Calculated properties

r²SCAN+rVV10 predicts that monoclinic K2MgSnS4 (C2) (spin-unpolarized) has an atomic volume of 27 Å³/atom.
In experiments on AgCd2GaS4 (Pmn21), the band gap is 2.28 eV (single crystal, 297 K, optical absorption edge). HSE gives wurtz-stannite AgCd2GaS4 a calculated band-gap energy of 2.2 eV.